Within PET-OMat-S (machine-learned potential), Al2 Co1 in Fddd is found to have a bulk elastic modulus of 112 GPa.

beta-Mn2V2O7 in C2/m (-2.4% uniaxial strain along [010]) was studied in DFT (PBE), where its a equals 6.459 Å, its lattice constant b equals 8.568 Å, its c equals 5.107 Å, its mass density equals 3.888 g/cm3, its average distance from each atom to its closest neighbor equals 1.808 Å and its minimum first-shell coordination distance d$_{min}$ of V equals 1.738 Å. Experiment gives Mn2V2O7 (beta, monoclinic, C2/m) a = 6.713, b = 8.725, c = 4.969 Å (diffraction, on the paper's own axes). Experiment gives unstrained Mn2V2O7 (thortveitite type, C2/m) a density of 3.8 g/cm³ (X-ray).

Within PBE+D3(BJ), wurtzite HgS in P63mc is found to have a mean atomic volume of 26.0 Å^3/atom. In experiments on HgS (F-43m), the volume is 25.05 Å³/atom (diffraction).

B3 Ga2 N3 P2 in Cm (at 5 GPa) was studied in GLLB-SC, where its calculated minimum direct energy gap equals 2.546 eV.

Ge3 Sn1 in P6$_{3}$mc was studied in LAK, where its calculated band-gap energy equals 0.00 eV.

AgCu3O2 in R-3m was studied in vdW-DF-cx, where its m$_{e}$* equals 0.78 m₀.

Na1 O2 V1 in C2/m (+2.4% (100) biaxial strain) was studied in PET-OMat-S (machine-learned potential), where its mean atomic volume equals 11.4 Å^3/atom.

SnSiGe2O8 in P-1 (+1% biaxial strain in the (001) plane) was studied in r2SCAN meta-GGA, where its a equals 4.506 Å, its lattice constant b equals 5.346 Å, its c equals 5.276 Å, its mass density equals 5.982 g/cm3, its average distance from each atom to its closest neighbor equals 1.848 Å and its minimum first-shell coordination distance d$_{min}$ of Si equals 1.792 Å.

Within DFT (PBEsol), L10 PdFe in P4/mmm (spins ferromagnetic) is found to have an a of 2.664 Å, a c of 3.710 Å, a mass density of 10.24 g/cm3 and an average distance from each atom to its closest neighbor of 2.644 Å. In experiments on PdFe (L1_0, P4/mmm), a = 2.73, c = 3.73 Å (small primitive tetragonal cell).

Within PW91, stannite Cu$_{2}$HgSiTe$_{4}$ in I$\bar{4}$2m is found to have a formation energy from the elements of -0.13 eV/atom.

Within r2SCAN meta-GGA, Ge1 Mg2 O6 Si1 in R3 (remark: without LO-TO splitting) is found to have a highest Γ-point phonon frequency of 756 cm^-1.

Hf1 S3 Se5 Sn3 in Pm was studied in PET-OMat-S+D3(BJ) (machine-learned potential), where its bulk elastic modulus equals 34 GPa.